First-principles data

With vdW-DF2, we obtain for BeAl2O4 (space group Pnma) an incompressibility of 203 GPa. Experimentally, BeAl2O4 (Pnma) has a bulk modulus of 242 GPa (high-pressure X-ray diffraction).